First-principles data

* WMoS₄ (R3m, #160): DFT-PBE theoretical band gap 0.83 eV [measured: Mo0.5W0.5S2 (R3m): optical gap = 1.87 eV (nanostructure, 1 layer, 295 K, reflectance contrast)]
* WTiV₂O₈ (C2/m, #12): DFT-PBE formation energy -2.43 eV per atom
* PbSi₄C₅ (P3m1, #156): WC theoretical band gap 0.00 eV
* sulvanite-type copper tantalum selenide: DFT-r2SCAN (remark: without LO-TO splitting) highest zone-center phonon frequency 280 cm⁻¹
* MoReS4 (P-6m2), at 1 GPa: optB86b-vdW theoretical band gap 0.00 eV
* RhCo (P3̄m1, #164): DFT-PBE lattice constant a 2.653 Å, lattice constant c 8.388 Å, density 10.51 g/cm³, mean distance to the nearest neighbour 2.522 Å
* Ag₂TaNbO₆ (R3, #146), +3.6% biaxial strain in the (0001) plane, other dimensions held: DFT-PBEsol (remark: doubtful) hole mass (harmonic mean over directions) 2.194 m_e
* LuGa₂AlO₆ (Cm, #8), +3% biaxial strain in the (001) plane: DFT-PBE longest distance from O to its first shell of neighbours 2.283 Å, strain normal to the (001) plane -1.499 %
* alpha-disodium disulfide, +1% uniaxial strain along [11-20]: DFT-PBEsol lattice constant a 7.587 Å, lattice constant c 5.262 Å, density 2.077 g/cm³, mean distance to the nearest neighbour 2.503 Å, shortest distance from Na to its first shell of neighbours 2.830 Å, longest distance from Na to its first shell of neighbours 2.921 Å [measured: unstrained NaS (α, Na2O2 type, P-62m): density = 2.01 g/cm³; unstrained NaS (P-62m): a = 7.629, c = 5.394 Å (X-ray rotation and powder photographs)]
* Ti₂RuCu (P4mm, #99): AM05 density of states within about 0.2 eV of the Fermi level 0.921 states/eV per atom, mean Fermi velocity 2.734 10⁵ m/s
* HfZr3O8 (R-3m), at 2.5 GPa: DFT-PBE volume 11.0 Å³ per atom
* InGa₄Sb₅ (I4̄m2, #119): DFT-PBEsol formation energy -0.10 eV per atom